Simulation summary

DFT-PBEsol run on ordered In₀.₇₅Ga₀.₂₅P (space group R3m), in the unit cell of In₃GaAs₄ finished: calculated bandgap = 0.00 eV [experimental value: In0.75Ga0.25P (P63mc): band gap = 1.6 eV (nanostructure, 10 K, photoluminescence assigned to band-to-band emission)]
GW (G₀W₀@PBEsol) run on BaTiO₃ (space group Amm2) finished: calculated bandgap = 3.80 eV [experimental value: BaTiO3 (P4mm): band gap = 3.2 eV]